Calculated properties

| Crystal | Symmetry | Case | Theory | Result | measured |
|---|---|---|---|---|---|
| α-cristobalite SiO2 | - | (100) surface, d_slab = 7.6 Å | GGA-PBEsol | E_surf 0.49 J/m^2 | SiO2 (phase not stated): mean surface energy 0.3 J/m² |
| monoclinic LiNH2O3 | P2_1/c, #14 | - | optB88-vdW | atomic volume 10.1 Å^3/atom | volume 10.53 Å³/atom (diffraction) |
| rock-salt InN | Fm-3m | (110) surface, 21.4 Å film | GGA-PBEsol | E_vac − EF 4.50 eV | - |
| Ga2AlNP2 | Imm2 | (100) surface, 7.3 Å film | PBE0@PBE | VBM depth below vacuum 6.00 eV | - |
| rhombohedral Li2TaNbO6 | R-3, #148 | (11-20) surface, d_slab = 10.4 Å | GGA-PBE | VBM depth below vacuum 6.81 eV | - |
| monoclinic ZrTiS6 | Pm, #6 | - | PBE+D3(BJ) | shear modulus (VRH average) 26.43 GPa; E_Hill 66.08 GPa; alloy formation enthalpy from the P21/m parent compounds TiS3 and ZrS3 16.71 meV/atom; Poisson's ratio (Hill) 0.250 | - |
| tetragonal TiHfCN | P4/mmm, #123 | (110) surface, d_slab = 4.5 Å | GGA-PBEsol | calculated energy gap 0.00 eV | - |
| orthorhombic In2AlAs2Sb | Imm2, #44 | - | r²SCAN | hole eff. mass (directional harmonic avg.) 0.088 m_e | - |
| trigonal Mo2SSeTe2 | P3m1, #156 | phosphorus at the sulfur position, 1/4 substitution | PBE+D3(BJ) | unit-cell edge length a 3.350 Å; c 12.83 Å; average bond length at the dopant site (3 nearest neighbors) 2.442 Å; change in average atomic volume -0.919 % | - |
| rock-salt RbF | Fm-3m | - | GGA-PBE | formation energy from the elements -2.69 eV atom⁻¹ | formation enthalpy -549 kJ/mol (298 K) |
| L12 MnNi3 | Pm-3m, #221 | - | GGA-PBE | DOS within ~0.2 eV of EF 1.008 states/eV per atom; electron spin polarization in an energy window around EF 0.69 %; largest local magnetic moment (spin contribution) 3.241 μ_B | ordered moment 3.18 μB (powder, for Mn, ordered, W = 0.905, neutron diffraction) |
| rhombohedral Bi2S3 | R-3m, #166 | 2D form, 2-layer | LDA | EA 5.64 eV | - |
| TaVMoO8 | - | 2D form | r²SCAN | hole eff. mass (directional harmonic avg.) 4.626 m_e; alloy formation energy referenced to the corresponding V2MoO8 and Ta2MoO8 sheets 6.514 meV/atom | - |
| 6H-SiC | P6_3mc, #186 | phosphorus at the silicon position (site 1 of 3), 5.56% P substitution | LDA | calculated occupied-unoccupied gap 0.000 eV | - |
| monoclinic Cd5S3Se2 | Cm, #8 | (010) surface, d_slab = 4.3 Å | GGA-PBE | mean NN distance 2.506 Å; separation of the film's two opposite outermost atomic planes 2.804 Å; shortest nearest-neighbor distance 2.476 Å | - |
| PdAu | R-3m | (11-20) surface, 10.1 Å film | GGA-PBE | E_vac − EF 5.05 eV | - |